Calculated properties

According to DFT-PBE, a neutral missing Mn atom in MnB2 (No. 191) (cell size N_atoms = 24) has a N(E) within ~0.4 eV of E_F of 0.309 states/eV per atom, a degree of spin polarisation around E_F of 18.41 %, a total spin moment per cell of 3.656 μ_B and a largest on-site spin moment of 2.329 μ_B.
According to DFT-PBEsol, a neutral missing La atom in a sheet of LaTe3 (cell size N_atoms = 32) has a N(E) within ~0.4 eV of E_F of 0.794 states/eV per atom.
At the DFT-PBEsol level, IrRuO4 (No. 65) shows a N(E) within ~0.4 eV of E_F of 0.493 states/eV per atom.
At the DFT-PBEsol level, a neutral N interstitial in WC-type NbN (P-6m2) (36-atom cell) shows a N(E) within ~0.4 eV of E_F of 0.182 states/eV per atom.
At the DFT-PBE level, substitutional Al on the Si site in α-WSi2 (1 in every 18 substituted) (remark: doubtful) shows a N(E) within ~0.4 eV of E_F of 0.172 states/eV per atom.
At the DFT (r2SCAN) level, a two-dimensional (2D) nanosheet of Ge2TeSSe2 shows a N(E) within ~0.4 eV of E_F of 0.284 states/eV per atom.
According to DFT-PBE, Cu substituting for Ga in V6GaSi (Pm-3) (1 in 4) has a N(E) within ~0.4 eV of E_F of 1.308 states/eV per atom.
According to TPSS, A15 GaMo3 has a N(E) within ~0.4 eV of E_F of 0.431 states/eV per atom.
At the r2SCAN+D3(BJ) level, substitutional Br on the Te site in Hf2SSe2Te (No. 156) (with 11.1% bromine) (remark: doubtful) shows a N(E) within ~0.4 eV of E_F of 0.142 states/eV per atom.
At the DFT-PBEsol level, a neutral missing Mg atom in Mg2Li3 (No. 2) (cell size N_atoms = 35) shows a N(E) within ~0.4 eV of E_F of 0.462 states/eV per atom.
According to WC, a neutral Ge-on-Si antisite (site 2 of 4) in SnSi4C3Ge2 (Cm) (30-atom cell) has a N(E) within ~0.4 eV of E_F of 0.125 states/eV per atom.
At the r2SCAN+SOC level, substitutional Na on the Hf site (site 3 of 4) in IrTi2ZrHf4Si8 (No. 6) (with 12.5% sodium) shows a N(E) within ~0.4 eV of E_F of 0.382 states/eV per atom.
At the DFT-PBEsol level, SrAg2Si2 (I4/mmm) shows a N(E) within ~0.4 eV of E_F of 0.301 states/eV per atom.
According to SCAN, MoWSi4 (No. 2) has a N(E) within ~0.4 eV of E_F of 0.093 states/eV per atom.
At the DFT-PBEsol level, Mo shows a N(E) within ~0.4 eV of E_F of 0.640 states/eV per atom, a directionally averaged bare plasma frequency of 8.835 eV and a direction-averaged ρλ of 5.865 10⁻¹⁶ Ω m². Measurements on it find a plasma energy of 7.46 eV (Drude fit by eye to infrared optical constants). Measurements on Mo (Im-3m) find a product of resistivity and mean free path of 6.2 10⁻¹⁶ Ω m² (film, 295 K, by Fuchs' model, Fuchs-Sondheimer fit of resistivity against thickness).
According to DFT (r2SCAN), MoW2TaN4 (No. 38) has a N(E) within ~0.4 eV of E_F of 0.413 states/eV per atom.
At the DFT (LDA) level, TiMo3S4Se4 (Pmm2) shows a N(E) within ~0.4 eV of E_F of 0.351 states/eV per atom.
According to DFT-PBEsol, a neutral Ti antisite on the Mo site in TiMo (No. 221) (cell size N_atoms = 32) has a N(E) within ~0.4 eV of E_F of 1.445 states/eV per atom.
According to DFT (r2SCAN), substitutional Si on the Bi site (site 2 of 3) in a sheet of In2SbBi (1 in every 6 substituted) (remark: doubtful) has a N(E) within ~0.4 eV of E_F of 0.318 states/eV per atom.
According to DFT (r2SCAN), Br substituting for Se in Mn2SSe (C2/m) (under +3.6% of biaxial strain in the (11-20) plane ({110} on the underlying cubic axes), 1 in 9) (remark: not the ground state) has a N(E) within ~0.4 eV of E_F of 0.273 states/eV per atom, a degree of spin polarisation around E_F of -6.88 %, a total spin moment per cell of 87.08 μ_B and a largest on-site spin moment of 4.296 μ_B.
According to DFT-PBEsol, Pt3NiFeY (No. 187) has a N(E) within ~0.4 eV of E_F of 1.011 states/eV per atom, a degree of spin polarisation around E_F of -18.83 % and a largest on-site spin moment of 2.619 μ_B.
At the DFT-PBEsol level, substitutional Cd on the Al site (next to 11 Al and 4 Cu) in Al4CuAu (No. 67) (with 3.12% cadmium) shows a N(E) within ~0.4 eV of E_F of 0.352 states/eV per atom.
According to optB88-vdW, VTiHfN3 (No. 156) has a N(E) within ~0.4 eV of E_F of 0.533 states/eV per atom.
At the DFT (LDA) level, substitutional Ga on the Cd site in CdLaLiP2 (No. 47) (with 25% gallium) shows a N(E) within ~0.4 eV of E_F of 0.306 states/eV per atom.